DFT results

We ran PBE0 on FeAuF6 (R-3) and found that its magnetic moment is 0.38 μB/atom.
We ran r2SCAN meta-GGA on cubic CdRhNiSn (No. 216) and found that its E_form is -0.17 eV atom⁻¹.
We ran GGA-PBEsol on rock-salt GaN (Fm-3m) (-1% biaxial strain in the (111) plane) and found that its volume is 9.3 Å^3/atom. Experimentally, unstrained GaN (P63mc) has a volume of 11.52 Å³/atom (diffraction).
We ran GGA-PBEsol on trigonal AuGeSb (No. 156) and found that its bulk modulus B_0 is 83 GPa.